Formula & Symmetry & Functional & Mean atomic volume [Å³/atom] & observed \\
\hline
AgCuGa₂O₄ (silver copper gallium oxide) & No. 187 & r²SCAN & 11 & - \\
Mg₂ScSbO₆ & No. 146 & r²SCAN & 11 & - \\
YZr2N & Cmmm & r²SCAN & 20 & - \\
SrMg₂O₃ (strontium magnesium oxide) & No. 36 & r²SCAN & 14 & - \\
CrNiAs2 & Pnnm & r²SCAN & 15 & - \\
O'3-sodium nickel oxide & - & r²SCAN & 10 & volume 9.98 Å³/atom (diffraction) \\
Sm₄Si₂O₇S₃ & No. 141 & HSE & 15 & volume 15.25 Å³/atom (diffraction) \\
Eu₃HgO (europium mercury oxide) & No. 221 & r²SCAN & 25 & - \\
Na₂SnBr₄ (sodium tin bromide) & No. 65 & r2SCAN+rVV10 & 30 & - \\
TlTeSe₂ & No. 2 & r2SCAN+rVV10 & 31 & - \\
CsMgFeF6 & Imma & r2SCAN+U & 15 & - \\
CrGa4 & Pnnm & r²SCAN & 18 & - \\
mullite-type Bi₂Fe₄O₉ & - & HSE & 14 & volume 13.34 Å³/atom (diffraction) \\
TiNiGe (titanium nickel germanide) & No. 62 & r²SCAN & 14 & - \\
La2InSi2 & Pbam & r²SCAN & 26 & - \\
CaGe₄O₉ & No. 5 & r²SCAN & 12 & - \\
NaCe(SO₄)₂·H₂O & No. 145 & r2SCAN+U & 12 & - \\
Ca3Zn2Ge3 & Cmcm & r²SCAN & 22 & - \\
MnGaF₅ (manganese gallium fluoride) & No. 15 & r2SCAN+U & 13 & - \\
Sr₂P₂Se₆ & No. 14 & r²SCAN & 27 & volume 26.68 Å³/atom (diffraction) \\
Li3V2Sb4 & P63/mmc & r²SCAN & 20 & - \\
Ti₂NbZn intermetallic & No. 123 & r²SCAN & 17 & - \\
Nb₃VO₈ (niobium vanadium oxide) & No. 8 & r²SCAN & 13 & - \\
Mo₂Fe₂₁C₆ (molybdenum iron carbide) & No. 225 & r²SCAN & 10 & - \\